Calculated properties

| compound | space group | case | theory | remark | result | experimental value |
|---|---|---|---|---|---|---|
| MgSiO3 | Cm, monoclinic | - | PBE | - | average volume per atom 10.7 A^3/atom | MgSiO3 (Pbca): volume 10.42 Å³/atom (diffraction) |
| ordered Ba0.5Sr0.5NbO3 | P4/mmm, tetragonal | on the lattice of BaSrPb2O6 | PBE | - | D(E) averaged from about 0.2 eV below to about 0.2 eV above EF 0.298 states/eV per atom | - |
| BN | P-6m2 | +4.5% biaxial strain in the (0001) plane, other dimensions held | rev-vdW-DF2 | - | E_strain 108.1 meV atom⁻¹; ⟨σ∥⟩ (tension positive) 39.55 GPa | - |
| ordered Hg0.5Zn0.5Ga2S4 | C2, monoclinic | at 6 GPa | PET-OMAD-S (machine-learned potential) | - | average volume per atom 18.9 A^3/atom | - |
| WHfO4 | Cmmm, orthorhombic | - | PET-OMat-S (machine-learned potential) | doubtful: it relaxed to a cell whose proportions differ from the given one's by over 8% | lowest ω_opt(Γ) (< 0 if imaginary) -365.4 cm-1 | - |
| rock-salt LuS | Fm-3m | - | PBE | - | average volume per atom 19.4 A^3/atom | volume 18.85 Å³/atom (diffraction) |
| In4Ga4SSe7 | Pm | +2.4% uniaxial strain along [010], other dimensions held | r²SCAN+D3(BJ) | - | ⟨dNN⟩ 2.538 Å; smallest first-neighbour distance of indium 2.611 Å; longest In bond length in the first coordination shell 2.622 Å | - |
| ordered Ga0.5Al0.5N | P3m1, trigonal | - | optB86b-vdW | - | average volume per atom 11.1 A^3/atom | - |